Simulation summary

Formula  Symmetry  Case  Theory  Result  experimental value
Li$_{2}$SiO$_{3}$  No. 36  -  GGA-PBEsol  lattice constant a 9.376 Å; lattice constant b 5.379 Å; lattice constant c 4.668 Å  a = 9.394, b = 5.404, c = 4.649 Å (298 K, diffraction, on the paper's own axes)
alpha-Sb$_{5}$O$_{7}$I  -  on the r2SCAN+rVV10 structure  LC-ωPBE  calculated least direct gap 8.39 eV  optical gap 3.3 eV (2MC, single crystal, 298 K, optical absorption edge)
half-Heusler YPtSb  -  -  HSE06, corrected for spin-orbit coupling  calculated band gap 0.65 eV  band gap 0.16 eV (high-temperature resistivity)
rock-salt CrN  -  -  AM05  formation energy -0.44 eV/atom  formation enthalpy -29 kcal/mol, or -0.629 eV/atom (298 K)